Hf3TiIr4 (Imm2, No. 44), -1.5% (100) biaxial strain by WC -> density of states within about 0.2 eV of the Fermi level 0.725 states/eV per atom
Hg5SSeTe3 (Cm, No. 8) by Stillinger-Weber (force field) -> volume 30.6 Å³ per atom
Y2SiMoO8 (I-4, No. 82), in the unit cell of Y2GeMoO8 by DD-RSH-CAM -> theoretical smallest direct gap 5.193 eV
CaPdGa2Ge (I4mm, No. 107) by MACE-MPA-0 (machine-learned potential) -> lowest optical phonon at the zone centre (negative if imaginary) 73.01 cm⁻¹
Sn7Ge6Pb3 (Pm, No. 6) by r2SCAN -> energy of formation 0.10 eV per atom
InB3N4 (P-43m, No. 215), P = 3 GPa by PET-OMat-S (machine-learned potential) -> volume 8.1 Å³ per atom
CdHgZn2TeSe3 (Cm, No. 8) by TASK -> mean electron mass 0.12 electron masses
Cd2MnCl6 (P-31m) by HSE06 -> largest spin moment on one atom 4.576 μB
CsPbBr3 (Cmcm) by SOGGA -> energy of formation -1.39 eV per atom
Ti2GaGe3 (Amm2, No. 38), +0.8% (001) biaxial strain by PBEsol+DMFT -> largest lasting moment of a d shell in the paramagnet 0.085 μB, largest instantaneous moment of a d shell 1.639 μB, mass enhancement of the quasiparticles 1.131
In3Al2P3As2 (R3m, No. 160) by LDA -> theoretical smallest direct gap 0.671 eV
PbCd2SeS2 (Cm, No. 8) by rev-vdW-DF2 -> energy of formation -0.55 eV per atom
MoS2 (P42/mnm) by r²SCAN+SOC -> density of states within about 0.2 eV of the Fermi level 0.601 states/eV per atom
MgCaO2 (R-3m, No. 166) by PBEsol -> volume 11.4 Å³ per atom
InMnVBr6 (P312) by HISS -> net moment 0.78 μB per atom
calcium sulphate (I41/amd, No. 141) by PBEsol (remark: without LO-TO splitting) -> top optical phonon 1103 cm⁻¹ [experiment: CaSO4 (Cmcm): highest zone-centre phonon = 1160 cm⁻¹ (Raman)]
La6AsP3Se2 (C2, No. 5), +0.8% (100) biaxial strain by HISS+SOC -> theoretical band gap 0.00 eV
GeO2 (Pna21) by PBEsol (remark: without LO-TO splitting) -> top optical phonon 910 cm⁻¹ [experiment: GeO2 (rutile-type, P42/mnm): highest zone-centre phonon = 873 cm⁻¹ (300 K, micro-Raman spectroscopy)]
vacancy-ordered double perovskite rubidium hexachlorostannate, -2% [001] uniaxial strain by PBEsol (remark: without LO-TO splitting) -> top optical phonon 305 cm⁻¹ [experiment: unstrained Rb2SnCl6 (Fm-3m): highest zone-centre phonon = 318.2 cm⁻¹ (single crystal, 295 K, Raman)]
BeOsSi (I4mm, No. 107) by N12 -> static permittivity 33.0
tungsten diarsenide (C2/m, No. 12), +1% (001) biaxial strain by r2SCAN -> longest distance from As to its first shell of neighbours 2.987 Å, strain normal to the (001) plane -0.636 %
Ca2IrAgC (P4/mmm, No. 123) by HSE06 -> density of states within about 0.2 eV of the Fermi level 0.332 states/eV per atom, shear modulus (Hill average) 43.90 GPa, Young's modulus (Hill average) 111.0 GPa, elastic constant C11 126.3 GPa, elastic constant C12 17.29 GPa, elastic constant C13 25.06 GPa
CdHg4STe4 (Imm2) by r2SCAN -> energy of formation -0.28 eV per atom
PbSi6C (P3m1, No. 156) by PET-OMat-S (machine-learned potential) (remark: without LO-TO splitting) -> top optical phonon 642 cm⁻¹